{"formula": "hexagonal MgTi4C2S", "sg": "P-6m2, #187", "xc": "r²SCAN", "volume [Å³/atom]": 14.0}
{"formula": "tetragonal LaRuSi", "sg": "P4/nmm, #129", "xc": "r²SCAN", "volume [Å³/atom]": 21.6, "lab value": "volume 20.92 Å³/atom (diffraction)"}
{"formula": "cubic Ca3AsH3", "sg": "Pm-3m, #221", "xc": "r²SCAN", "volume [Å³/atom]": 23.8}
{"formula": "CsAg", "sg": "Pm-3m", "xc": "r²SCAN", "volume [Å³/atom]": 43.6}
{"formula": "monoclinic NbSe2Br2", "sg": "C2/m, #12", "xc": "r2SCAN+D4", "volume [Å³/atom]": 26.2, "lab value": "volume 25.58 Å³/atom (293 K, diffraction)"}
{"formula": "rhombohedral Ba5CdC12O12N12", "sg": "R-3, #148", "xc": "r2SCAN+rVV10", "volume [Å³/atom]": 12.7}
{"formula": "CaCd2N2", "sg": "P-3m1", "xc": "r²SCAN", "volume [Å³/atom]": 15.4}
{"formula": "triclinic tungsten thiotetrachloride", "sg": "P-1, #2", "xc": "r2SCAN+D4", "volume [Å³/atom]": 26.4, "lab value": "volume 26.27 Å³/atom (diffraction)"}
{"formula": "tetragonal NiPd2Be2", "sg": "I4/mmm, #139", "xc": "GGA-PBE", "volume [Å³/atom]": 11.2}
{"formula": "rhombohedral ordered Hf0.75Zr0.25OSe", "sg": "R3, #146", "xc": "r²SCAN", "volume [Å³/atom]": 16.4}
{"formula": "trigonal Cs8Hf4AsF21", "sg": "P3m1, #156", "xc": "r²SCAN", "volume [Å³/atom]": 21.3}
{"formula": "tetragonal SrBi2O2F4", "sg": "I4/mmm, #139", "xc": "GGA-PBEsol", "volume [Å³/atom]": 15.3}
{"formula": "AgCuSb2S4", "sg": "Pmn21", "xc": "r2SCAN+rVV10", "volume [Å³/atom]": 21.9}
{"formula": "LiCaSb", "sg": "Pnma", "xc": "r2SCAN+rVV10", "volume [Å³/atom]": 24.2}
{"formula": "cubic LiCu2Ge", "sg": "Fm-3m, #225", "xc": "r²SCAN", "volume [Å³/atom]": 12.4, "lab value": "volume 12.78 Å³/atom (diffraction)"}
{"formula": "cubic La6YTh", "sg": "Fm-3m, #225", "xc": "r²SCAN", "volume [Å³/atom]": 35.7}
{"formula": "cubic Cs3SbBr6", "sg": "Fm-3m, #225", "xc": "r2SCAN+rVV10", "volume [Å³/atom]": 45.1}
{"formula": "hexagonal Ga3O3(BO3)", "sg": "P6_3/m, #176", "xc": "r²SCAN", "volume [Å³/atom]": 10.1}
{"formula": "hexagonal Ba3RuN3", "sg": "P6_3/m, #176", "xc": "r2SCAN+rVV10", "volume [Å³/atom]": 22.8}
{"formula": "monoclinic K2MgPd2", "sg": "P2_1/m, #11", "xc": "r²SCAN", "volume [Å³/atom]": 37.8}
{"formula": "hexagonal Rh3Pb2Sn", "sg": "P6/mmm, #191", "xc": "r²SCAN", "volume [Å³/atom]": 20.5}
{"formula": "orthorhombic LiSnO(OH)", "sg": "Pmn2_1, #31", "xc": "optB86b-vdW", "volume [Å³/atom]": 12.4}
{"formula": "wurtzite lithium bromide", "xc": "r2SCAN+rVV10", "volume [Å³/atom]": 24.5, "lab value": "LiBr (Fm-3m): volume 20.81 Å³/atom (diffraction)"}
{"formula": "hexagonal SrZnSi", "sg": "P-6m2, #187", "xc": "GGA-PBEsol", "volume [Å³/atom]": 23.2}